With r2SCAN+U, we obtain for Sr3PbNiO6 (space group R-3c) an EFG tensor eigenvalue Vzz for Ni of 0.82 ×10²¹ V/m², an EFG asymmetry (Ni) of 0.00, a Ni quadrupolar coupling constant CQ (absolute value) of 3.20 MHz, a highest pure quadrupole resonance frequency of nickel of 1.60 MHz, an EFG tensor eigenvalue Vzz for O of 6.91 ×10²¹ V/m² and an EFG asymmetry (O) of 0.47. Calculations on Zr5Si2Sb (space group I4/mcm) with r2SCAN yield an EFG tensor eigenvalue Vzz for Si of 2.92 ×10²¹ V/m², an EFG asymmetry (Si) of 0.31, an EFG tensor eigenvalue Vzz for Sb of 7.00 ×10²¹ V/m², an EFG asymmetry (Sb) of 0.00, a Sb quadrupolar coupling constant CQ (absolute value) of 91.9 MHz and a highest pure quadrupole resonance frequency of antimony of 27.6 MHz. Calculations on NbMo2Te6 (space group C2/m) with r2SCAN+rVV10 yield an EFG tensor eigenvalue Vzz for Nb of -8.34 ×10²¹ V/m², an EFG asymmetry (Nb) of 0.78, a Nb quadrupolar coupling constant CQ (absolute value) of 64.6 MHz, a highest pure quadrupole resonance frequency of niobium of 10.2 MHz, an EFG tensor eigenvalue Vzz for Mo of -7.16 ×10²¹ V/m² and an EFG asymmetry (Mo) of 0.15. With r2SCAN, we obtain for Mo2AsS2 (space group P21/m) an EFG tensor eigenvalue Vzz for As of 15.2 ×10²¹ V/m², an EFG asymmetry (As) of 0.58, an As quadrupolar coupling constant CQ (absolute value) of 115 MHz and a highest pure quadrupole resonance frequency of arsenic of 60.5 MHz. With r2SCAN+rVV10, we obtain for RbPaSeS2 (space group P4/mmm) an EFG tensor eigenvalue Vzz for Rb of 0.66 ×10²¹ V/m², an EFG asymmetry (Rb) of 0.00, a Rb quadrupolar coupling constant CQ (absolute value) of 2.13 MHz, a highest pure quadrupole resonance frequency of rubidium of 1.06 MHz, an EFG tensor eigenvalue Vzz for Pa of 11.5 ×10²¹ V/m² and an EFG asymmetry (Pa) of 0.00. Calculations on Ba3SrPd (space group Pm-3m) with r2SCAN yield an EFG tensor eigenvalue Vzz for Ba of -8.03 ×10²¹ V/m², an EFG asymmetry (Ba) of 0.00, a Ba quadrupolar coupling constant CQ (absolute value) of 45.8 MHz, a highest pure quadrupole resonance frequency of barium of 22.9 MHz, an EFG tensor eigenvalue Vzz for Sr of 0.00 ×10²¹ V/m² and an EFG tensor eigenvalue Vzz for Pd of 0.00 ×10²¹ V/m². With r2SCAN+U, we obtain for Rb2CrCl2F4 (space group I4/mmm) an EFG tensor eigenvalue Vzz for F of 8.46 ×10²¹ V/m² and an EFG asymmetry (F) of 0.72. Calculations on Sr2Mg12Sn7 (space group P-3) with r2SCAN yield an EFG tensor eigenvalue Vzz for Sr of -2.43 ×10²¹ V/m², an EFG asymmetry (Sr) of 0.00, a Sr quadrupolar coupling constant CQ (absolute value) of 18.0 MHz and a highest pure quadrupole resonance frequency of strontium of 2.99 MHz. Calculations on In2Se2S (space group I4_1md) with r2SCAN+rVV10 yield an EFG tensor eigenvalue Vzz for In of -10.7 ×10²¹ V/m², an EFG asymmetry (In) of 0.43, an In quadrupolar coupling constant CQ (absolute value) of 200 MHz, a highest pure quadrupole resonance frequency of indium of 32.8 MHz, an EFG tensor eigenvalue Vzz for Se of -9.24 ×10²¹ V/m² and an EFG asymmetry (Se) of 0.29. With r2SCAN+rVV10, we obtain for K2PbPuTe4 (space group P2/m) an EFG tensor eigenvalue Vzz for Pb of 3.80 ×10²¹ V/m² and an EFG asymmetry (Pb) of 0.29. As measured, La2O3 (P-3m1) has a quadrupole coupling of 59 MHz (for La, for ¹³⁹La, by nuclear magnetic resonance, on a powder). Calculations on La2O3 (space group R-3c) with r2SCAN yield an EFG tensor eigenvalue Vzz for La of 12.3 ×10²¹ V/m², an EFG asymmetry (La) of 0.00, a La quadrupolar coupling constant CQ (absolute value) of 61.2 MHz, a highest pure quadrupole resonance frequency of lanthanum of 13.1 MHz, an EFG tensor eigenvalue Vzz for O of -1.08 ×10²¹ V/m² and an EFG asymmetry (O) of 0.87. Calculations on Pt4Cu3Ge (space group I4/mmm) with r2SCAN yield an EFG tensor eigenvalue Vzz for Ge of -2.45 ×10²¹ V/m², an EFG asymmetry (Ge) of 0.00, a Ge quadrupolar coupling constant CQ (absolute value) of 11.6 MHz and a highest pure quadrupole resonance frequency of germanium of 1.94 MHz.